With GGA-PBEsol, we obtain for hexagonal NiAgCu₂In₂ (P6̄m2) (remark: doubtful: it includes the strain energy of another functional's geometry) a formation energy per atom of 0.1 eV atom⁻¹.

Calculations on monoclinic TiPt₂NiSi₄ (Pm) with MACE-MPA-0 (machine-learned potential) yield a formation energy per atom of -0.6 eV atom⁻¹.

Calculations on tetragonal HfZrGe₂O₈ (I4̄) with SevenNet-0+D3(BJ) (machine-learned potential) yield a formation energy per atom of -2.7 eV atom⁻¹.

Calculations on TaHfSe4 (P2/m) with PET-OMAD-S (machine-learned potential) (remark: doubtful: it includes the strain energy of another functional's geometry) yield a formation energy per atom of -1.0 eV atom⁻¹.

With GGA-PBE, we obtain for tetragonal Pd₃Bi₂AlI₂ (I4̄m2) (remark: doubtful: it includes the strain energy of another functional's geometry) a formation energy per atom of -0.3 eV atom⁻¹.

Calculations on rhombohedral BiIn₂GaO₆ (R3) with r²SCAN yield a formation energy per atom of -1.7 eV atom⁻¹.

Calculations on Hg6S2SeTe3 (Cm) with SevenNet-0 (machine-learned potential) yield a formation energy per atom of -0.2 eV atom⁻¹.

With LDA, we obtain for cubic Rb₂PbClF₆ (Fm3̄m) a formation energy per atom of -2.1 eV atom⁻¹.

Calculations on 3R-copper scandium oxide with AM05 yield a formation energy per atom of -2.4 eV atom⁻¹.

Calculations on CoPtAl2 (P4/mmm) with optB86b-vdW (remark: doubtful: it includes the strain energy of another functional's geometry) yield a formation energy per atom of -0.8 eV atom⁻¹.

Calculations on hexagonal ordered Ta₀.₂Nb₀.₈N (P6̄m2) with GGA-PBEsol yield a formation energy per atom of -1.4 eV atom⁻¹.

Calculations on orthorhombic Pb₃Ge₅ (C222) with MS2 (remark: doubtful: it includes the strain energy of another functional's geometry) yield a formation energy per atom of 0.2 eV atom⁻¹.

With rSCAN, we obtain for ReSSe (P-6m2) (remark: doubtful: it includes the strain energy of another functional's geometry) a formation energy per atom of -0.2 eV atom⁻¹.

Calculations on cubic Ga₄C (Pm3̄m) with LDA yield a formation energy per atom of 0.7 eV atom⁻¹.

With SevenNet-0 (machine-learned potential), we obtain for orthorhombic ZrGe₃O₈ (Immm) a formation energy per atom of -2.0 eV atom⁻¹.

Calculations on orthorhombic PtAgCuCo (Pmmm) with GGA-PBE yield a formation energy per atom of 0.2 eV atom⁻¹.

Calculations on tetragonal ZrTi₂N₃ (I4/mmm) with GGA-PBE yield a formation energy per atom of -1.8 eV atom⁻¹.

With MACE-MPA-0+D3(BJ) (machine-learned potential), we obtain for monoclinic In₃Ga₂AlSb₆ (Cm) a formation energy per atom of -0.1 eV atom⁻¹.

With LAK, we obtain for cubic CuReO₄ (copper(I) perrhenate) (Fd3̄m) (remark: doubtful: it includes the strain energy of another functional's geometry) a formation energy per atom of -1.5 eV atom⁻¹.

Calculations on orthorhombic KAlCrO₄ (Imm2) with PBE+U yield a formation energy per atom of -2.5 eV atom⁻¹.

With BLYP, we obtain for monoclinic Co₅PdNi (Cm) (remark: doubtful: it includes the strain energy of another functional's geometry) a formation energy per atom of 0.1 eV atom⁻¹.

Calculations on hexagonal Sc₂GaP₃ (P6̄m2) with GGA-PBEsol yield a formation energy per atom of -0.9 eV atom⁻¹.

Calculations on rhombohedral Sc₂Sb₂SeTe₅ (R3m) with SevenNet-0+D3(BJ) (machine-learned potential) yield a formation energy per atom of -0.7 eV atom⁻¹.

With RPBE, we obtain for rhombohedral MoTi₃Ge₄ (R3) (remark: doubtful: it includes the strain energy of another functional's geometry) a formation energy per atom of -0.4 eV atom⁻¹.

Calculations on Janus SnSSe (P3m1) with LDA yield a formation energy per atom of -0.4 eV atom⁻¹.

With SevenNet-l3i5 (machine-learned potential), we obtain for tetragonal ordered Na₀.₆Li₀.₄F (I4/mmm) a formation energy per atom of -2.8 eV atom⁻¹.

Calculations on cubic NaIn₂CrF₆ (Fm3̄m) with PBE+U yield a formation energy per atom of -2.6 eV atom⁻¹.

With GGA-PBE, we obtain for hexagonal Ni₇Sn₄ (P6̄m2) a formation energy per atom of -0.2 eV atom⁻¹.

Calculations on trigonal LiAlO₂ (lithium metaaluminate) (P3m1) with LDA yield a formation energy per atom of -2.8 eV atom⁻¹. Measurements on LiAlO2 (P41212) find a formation enthalpy of -1190 kJ/mol (298 K, Kubaschewski's thermochemical tables).

With LAK, we obtain for orthorhombic NaAgS (Pnma) (remark: doubtful: it includes the strain energy of another functional's geometry) a formation energy per atom of -0.7 eV atom⁻¹.

Calculations on tetragonal Nb₃Fe₃Ga₂C₂ (P4̄m2) with GGA-PBE yield a formation energy per atom of -0.1 eV atom⁻¹.

Calculations on trigonal ordered InTe₀.₅Se₀.₅ (P3m1) with r²SCAN (remark: doubtful: it includes the strain energy of another functional's geometry) yield a formation energy per atom of -0.6 eV atom⁻¹.